[DFT (PBEsol)] (111)-oriented Cs2PoAt6 surface (Fm-3m, No. 225), 13.8 Å thick film: E_vac − E_CBM = 4.5 eV
[DFT (PBEsol)] (110)-oriented Ra2PbTeO6 surface (Fm-3m, No. 225), 9.2 Å thick film: E_vac − E_CBM = 4.0 eV
[hybrid DFT (HSE06)] (010)-oriented InGa3PSb3 surface (P1, No. 1), 4.3 Å thick film: E_vac − E_CBM = 3.6 eV
[DFT (PBEsol)] (001)-oriented SrOsO3 surface (C2/m, No. 12), 8.2 Å thick film: E_vac − E_CBM = 4.0 eV
[hybrid DFT (HSE06)] (110)-oriented pyrite-type SiN2 surface, 9.4 Å thick film: E_vac − E_CBM = 4.4 eV
[HLE16] (100)-oriented In2Ga3As3Sb2 surface (Imm2, No. 44), 6.3 Å thick film: E_vac − E_CBM = 4.8 eV
[DFT (r2SCAN)] (100)-oriented Cs2SnBr4I2 surface (I4/mmm, No. 139), 11.9 Å thick film: E_vac − E_CBM = 5.1 eV
[PBEsol+D3] chalcopyrite CuGaSe2 (I-42d), (110) surface, 5.9 Å film: E_vac − E_CBM = 4.7 eV; vs expt.: CuGaSe2 (I-42d): electron affinity 4 eV
[rev-vdW-DF2] ZnRe2O8 (P-3m1), sheet, 2 layers: E_vac − E_CBM = 5.1 eV
[hybrid DFT (HSE06)] (100)-oriented MgCdZn4O6 surface (C2/m, No. 12), 6.5 Å thick film: E_vac − E_CBM = 3.9 eV
[DFT (r2SCAN)] (110)-oriented CaPtH4 surface (Immm, No. 71), 12.0 Å thick film: E_vac − E_CBM = 3.7 eV
[r2SCAN+D3(BJ)] In5NP3As (Cm), (010) surface, 4.0 Å film: E_vac − E_CBM = 3.6 eV
[DFT (r2SCAN)] AlP3, (10-11) film, about 10 Å thick: E_vac − E_CBM = 3.9 eV
[DFT (PBEsol)] (100)-oriented zirconium(IV) selenide surface (Pca2_1, No. 29), 6.7 Å thick film: E_vac − E_CBM = 3.4 eV; vs expt.: ZrSe2 (P-3m1): electron affinity 5.02 eV ((001) face, photoemission threshold minus known band gap)
[HISS] YFeF6 (C2/m), (100) surface, 10.5 Å film: E_vac − E_CBM = 6.3 eV
[optB88-vdW] Rb2MoO2S2 (C2/c), (001) surface, 4.2 Å film: E_vac − E_CBM = 2.9 eV
[HSE06+D3] GeAsSe (C2/m, No. 12), 2D slab, 5L: E_vac − E_CBM = 4.0 eV
[HSE12s] Ga6Te3SeS2 (Cm), sheet, 2 layers (remark: doubtful): E_vac − E_CBM = 3.3 eV
[DFT (r2SCAN)] (010)-oriented BaScCuSe3 surface (P2_1/m, No. 11), 6.0 Å thick film: E_vac − E_CBM = 3.4 eV
[DFT (r2SCAN)] (100)-oriented MgAg2GeS4 surface (I-4, No. 82), 8.5 Å thick film: E_vac − E_CBM = 4.5 eV
[DFT (PBEsol)] (11-20)-oriented BiInF6 surface (R-3, No. 148), 11.7 Å thick film: E_vac − E_CBM = 4.4 eV
[DFT (r2SCAN)] RbSnCl3 (P21/m), (001) surface, 7.8 Å film: E_vac − E_CBM = 1.6 eV
[DFT (r2SCAN)] (010)-oriented ordered InP0.5Sb0.5 surface (Cm, No. 8), 10.9 Å thick film: E_vac − E_CBM = 3.9 eV
[r2SCAN+rVV10] Ge2ZrF8 (C2/m, No. 12), 2D slab, number of layers: 1: E_vac − E_CBM = 2.3 eV
[DFT (PBEsol)] (11-20)-oriented KBiSeTe surface (R3m, No. 160), 6.6 Å thick film: E_vac − E_CBM = 3.4 eV
[DFT (r2SCAN)] (100)-oriented Cs2TeCl4Br2 surface (I4/mmm, No. 139), 15.1 Å thick film: E_vac − E_CBM = 3.9 eV
[HSE06+D3] ZrSnS4 (Cm), sheet, 4 layers: E_vac − E_CBM = 6.1 eV
[r2SCAN+D3(BJ)] magnesium telluride (R-3m, No. 166), 2D slab, 4L: E_vac − E_CBM = 3.1 eV
[HSE12] In6Ga2TeSe7 (Cm, No. 8), 2D slab, 2L (remark: doubtful): E_vac − E_CBM = 4.0 eV
[hybrid DFT (HSE06)] (010)-oriented InAlPAs surface (Cm, No. 8), 8.2 Å thick film: E_vac − E_CBM = 3.8 eV
[hybrid DFT (HSE06)] (010)-oriented AgHg2InS4 surface (Cm, No. 8), 10.3 Å thick film: E_vac − E_CBM = 4.5 eV
[DFT (r2SCAN)] VPt4S3Se7 (Cm, No. 8), 2D slab, 2L (remark: doubtful): E_vac − E_CBM = 5.2 eV